crystal & space group & system & method & remark & result & experiment \\
\hline
Fe2CoNi3B6 & Amm2, No. 38 & -0.75% (010) biaxial strain & GGA-PBEsol & - & volume 7.7 Å3/atom & - \\
K4HBr3 & P4/mmm & - & SevenNet-0 (machine-learned potential) & - & Hill-averaged shear modulus GH 8.69 GPa; isotropic Young's modulus in the Voigt–Reuss–Hill (VRH) scheme 21.37 GPa; C11 24.72 GPa; C12 12.14 GPa; C13 4.02 GPa; C33 28.56 GPa & - \\
MgBi2O5 & Cmcm, No. 63 & P = 3 GPa & GGA-PBE & doubtful: the cell isn't fully relaxed & theoretical energy gap 0.00 eV & - \\
BaMnSb2 & I4/mmm, No. 139 & - & optB86b-vdW & - & total magnetic moment per atom 0.00 μB per atom & - \\
cubic Mg2Si & - & - & HSE06 hybrid DFT & - & theoretical direct gap Eg,dir 2.587 eV & smallest direct gap 2.1 eV (fluorite, Γ15 to Γ1 transition, from optical spectra) \\
TaMoN2 & P-3m1, No. 164 & - & PET-OMat-S (machine-learned potential) & - & K0 340 GPa & - \\
BaSr2Sn3O9 & P4/mmm, No. 123 & - & vdW-DF-cx & doubtful & harmonic mean of the directional hole effective masses 1.084 m_0 & - \\
Zr2GeSiS2 & P-4m2, No. 115 & - & BLYP & doubtful & C44 66.55 GPa; Poisson's ratio (Voigt–Reuss–Hill average) 0.228; polycrystalline longitudinal sound velocity 6.224 km s⁻¹; speed of sound (shear waves, polycrystal) 3.695 km s⁻¹; elastic Debye temperature θD 460.2 K & - \\
Sr4ZrTi3O12 & Pmmm, No. 47 & +0.5% (010) biaxial strain & r2SCAN meta-GGA & - & lattice parameter a 4.013 Å; cell length b 5.591 Å; lattice parameter c 11.28 Å; volumetric mass density 5.100 g/cm³; average nearest-neighbour interatomic distance 2.117 Å; distance from zirconium to the closest atom in its first coordination shell 2.007 Å & - \\
W3MoS7Se & P3m1 & -1.5% uniaxial strain along [1-100] & r2SCAN meta-GGA & doubtful & effective mass of electrons 0.56 m_0 & - \\
SrMgGe & F-43m, No. 216 & - & GGA-PBEsol & doubtful & total (electronic + ionic) dielectric constant 18.5 & - \\
VCoSi & Pnma, No. 62 & +1% (001) biaxial strain & GGA-PBE & - & volume 12.2 Å3/atom & unstrained VCoSi (Pnma): volume 12.23 Å³/atom (293 K, diffraction) \\
TiVO4 & I-4m2, No. 119 & relaxed from the Pmn2_1 phase & PET-OMat-S (machine-learned potential) & - & highest Γ-point phonon frequency of the simulation cell 597.4 cm⁻¹; total-energy difference E − E_P-421m 7.25 meV atom⁻¹ & - \\
Ca2CdCr3O9 & P21/m & - & r2SCAN meta-GGA & - & total magnetic moment per atom 0.40 μB per atom & - \\
delta-WN & P-6m2, No. 187 & - & GGA-PBE & - & volume 10.4 Å3/atom & volume 10.23 Å³/atom (diffraction) \\
zinc-blende GaN & F-43m & -1.2% biaxial strain in the (110) plane & GGA-PBE & - & ΔE vs. the undeformed cell 4.047 meV atom⁻¹; direction-averaged in-plane stress σip (positive for tension) -4.596 GPa & - \\
Sn4SeTe3 & P4/mmm & on the lattice of Ge4SeTe3 & LAK & - & N(E) within ~0.2 eV of EF 0.171 states/eV per atom & - \\
HfGeO4 & I-4m2, No. 119 & - & GGA-PBE & - & lowest optical-branch frequency at the BZ center (negative for an imaginary mode) 135.4 cm⁻¹; average high-frequency dielectric constant 4.243; mean long-wavelength refractive index 2.060; ne − no 0.010 & - \\
SnSb & P4/mmm, No. 123 & +1.5% axial strain in the [110] direction & WC & without LO-TO splitting & ω_max(Γ) 120 cm⁻¹ & - \\
spinel Co2SiO4 & - & P = 4 GPa & GGA-PBE & - & volume 9.5 Å3/atom & Co2SiO4 (Pnma) at ambient pressure: volume 10.62 Å³/atom (diffraction) \\
InF3 & Pm-3m, No. 221 & keeping the ScF3 lattice & r2SCAN+SOC & - & K0 136 GPa & - \\
Sr2HfSnO6 & I4/m & -1.5% biaxial strain in the (001) plane, other dimensions held & SevenNet-0 (machine-learned potential) & - & ΔE vs. the undeformed cell 6.268 meV atom⁻¹; direction-averaged in-plane stress σip (positive for tension) -4.995 GPa & - \\
NiSe & P4/nmm & - & r2SCAN meta-GGA & - & N(E) within ~0.2 eV of EF 1.128 states/eV per atom; average vF 3.000 10⁵ m/s & - \\
Ga2AlSb3 & P3m1 & - & GW (G₀W₀@LDA) & - & theoretical direct gap Eg,dir 0.891 eV & - \\